Calculated properties

Crystal, Space group, System, Theory, Remark, Atomic volume [Å³ per atom], measured
rhombohedral Na2PdI6, No. 148, -, HSE06+D3(BJ), -, 32.1, -
tetragonal Zr4TaN4, No. 87, -, DFT-r2SCAN, -, 13.0, -
tetragonal TiAg2Al, No. 123, -, MACE-MPA-0 (machine-learned potential), -, 16.8, -
monoclinic Hg5ZnS4TeSe, No. 6, pressure: 2 GPa, PET-MAD-S 1.6 (machine-learned potential), -, 26.0, -
monoclinic Rb2Sn3Te5, No. 12, -, HISS, -, 39.5, -
Se, R-3m, at 4 GPa, vdW-DF2, -, 26.6, Se (P21/c) at ambient pressure: volume = 30.28 Å³/atom (diffraction)
hexagonal NbCo2, No. 194, (0001)-plane biaxial strain: -1.6%, PET-OMat-S (machine-learned potential), -, 12.4, unstrained NbCo2 (Fd-3m): volume = 12.95 Å³/atom (diffraction)
orthorhombic ordered Sn0.5Si3.5C, No. 44, -, DFT-PBEsol, -, 15.2, -
CsMnVF6, P312, -, MACE-MPA-0 (machine-learned potential), -, 21.1, -
n = 2 Ruddlesden–Popper Sr3Ti2O7, -, -, DFT-r2SCAN, -, 13.0, volume = 12.92 Å³/atom (diffraction)
orthorhombic Ag2SiTe3, No. 44, -, DFT-HSE06, -, 30.6, -
tetragonal Sc5Ag4Cd, No. 123, -, DFT-PBEsol, -, 19.7, -
orthorhombic Mo3Pt5, No. 25, -, MEAM (force field), -, 14.9, -
tetragonal Mg3Cd2ZnTe6, No. 115, +1% [001] uniaxial strain, DFT-PBEsol, -, 32.6, -
Nb2W5, R-3m, -, MACE-MPA-0 (machine-learned potential), -, 16.6, -
monoclinic La2ScInO6, No. 14, pressure: 3 GPa, DFT-PBEsol, -, 13.3, -
tetragonal In2NP, No. 129, pressure: 2 GPa, DFT-PBEsol, -, 17.4, -
Zr6CuSn, Pm-3, +2% uniaxial strain along [111], DFT-r2SCAN, -, 21.4, -
CaAg2Si2, I4/mmm, +2.4% biaxial strain in the (100) plane, DFT-PBEsol, -, 19.1, -
orthorhombic CrBr2, No. 36, -, r²SCAN+D3(BJ), not the ground state, 26.7, -
trigonal Zr3TaC2, No. 164, -, DFT-r2SCAN, -, 16.3, -
BiNbO4, C2/c, -, DFT-PBEsol, -, 13.0, BiNbO4 (P-1): volume = 13.55 Å³/atom (diffraction)
Sc6In2N, Fm-3m, -, vdW-DF-cx, -, 19.7, -
tetragonal Ba3GeTe4, No. 123, -, DFT-PBEsol, -, 38.5, -
kyanite (Al2SiO5), P-1, +3% uniaxial strain along [010], DFT-HSE06, -, 9.3, unstrained Al2SiO5 (P-1): volume = 9.13 Å³/atom (diffraction)
chalcopyrite MgSiAs2, -, -, DFT (LDA), -, 23.2, -
cubic Pd2MnGa, No. 225, -, DFT-PBEsol, -, 14.2, -
trigonal W2TiMoS8, No. 156, -, DFT (LDA), -, 17.1, -
CoPd5, R32, -, PET-OMat-S (machine-learned potential), -, 14.8, -
orthorhombic BaAg2SiSe2Te2, No. 42, -, DFT-PBEsol, -, 27.9, -
tetragonal Ag2MgGeS4, No. 121, -, DFT-HSE06, -, 19.7, -
trigonal ordered Rb0.5K2.5As, No. 156, -, r²SCAN0, -, 37.6, -